Calculated properties

Al₂Ga₃InAs₂Sb₄ (P1) (under uniaxial strain of -1% in the [010] direction) was studied in PBEsol, where its total energy per atom referenced to zero strain equals 0.746 meV atom⁻¹ and its uniaxial tensile stress (negative in compression) equals -0.826 GPa.
Within SevenNet-l3i5 (machine-learned potential), rock-salt NaF (Fm-3m) (-0.8% biaxial strain in the (001) plane) is found to have a mean atomic volume of 13 Å³/atom. As measured, unstrained NaF (Fm-3m) has a volume of 12.44 Å³/atom (303 K, diffraction).
CrVCaB₆ (Imm2) (ε_biax = -1.6% in the (001) plane) was studied in HSE06, where its computed E_gap equals 0.0 eV.
Within PBEsol, Ti4Ag3AuCd8 (I4/mmm) is found to have a D_calc of 9.100 g/cc, an average nearest-neighbor distance of 2.910 Å, a unit-cell edge length a of 8.336 Å, a cell parameter along the c axis of 8.461 Å and an average nearest-neighbor distance at the 12-coordinate Cd site of 2.963 Å.
Within r2SCAN, Ga₂Ni₃Sc (P6₃/mmc) (under uniaxial strain of -3% in the [0001] direction) is found to have an average lateral strain of 0.721 %.
Within HSE06, Sc₂LuLa₃O₉ (P3m1) is found to have a mean atomic volume of 14 Å³/atom.
Fe5RhCu2 (I4/mmm) was studied in PBEsol, where its D_calc equals 9.076 g/cc, its average nearest-neighbor distance equals 2.534 Å, its unit-cell edge length a equals 5.069 Å, its cell parameter along the c axis equals 7.252 Å and its average nearest-neighbor distance at the 12-coordinate Cu site equals 2.544 Å.
Within HSE06+D3, tetrafluoromethane phase II (pressurized to 2 GPa) (remark: doubtful: two programs disagree under rVV10) is found to have a mean atomic volume of 11 Å³/atom. Experiment gives CF4 (C2/c) at ambient pressure a volume of 13.32 Å³/atom (diffraction).
Within PBEsol, RhCo₄Ir₃ (P4mm) (remark: doubtful: differences from other cells or methods may come from unequal k-meshes, smearings or other settings) is found to have an E_MCA (positive: easy axis, negative: easy plane) of -0.264 meV atom⁻¹ and a MAE per unit volume (positive for easy-axis anisotropy) of -3.471 MJ/m³.
Within MACE-MPA-0 (machine-learned potential), Cu₃Mn₂ (I4/mmm) (remark: not the ground state) is found to have an E_form of 0.1 eV/atom.
Within rigid-ion Morse (force field), TiBa₆O₈ (Fm3̄m) (remark: without LO-TO splitting) is found to have a highest optical phonon frequency at Γ of 573 1/cm.
Within HSE06, SnFe₂Sr₃S₉ (P3̄m1) is found to have a magnetic moment of 0.6 μB/atom.
Au₆TaSb (P4/mmm) was studied in HSE12s, where its softest optical mode frequency at q = 0 (negative if unstable) equals 33.21 1/cm.
CuAu-I-type MnRh was studied in PBEsol, where its bulk modulus equals 195 GPa.
Within PET-OMat-S (machine-learned potential), BaSrCo4O8 (P-31m) (remark: not the ground state) is found to have a VRH shear modulus G of 15.73 GPa, an aggregate Young's modulus Y (VRH) of 44.26 GPa, a single-crystal elastic constant C11 of 103.1 GPa, a single-crystal elastic constant C12 of 91.31 GPa, a single-crystal elastic constant C13 of 52.81 GPa and a single-crystal elastic constant C33 of 116.0 GPa.
Within r2SCAN, RaMnTeO6 (P312) (at 6 GPa) is found to have a mean atomic volume of 14 Å³/atom.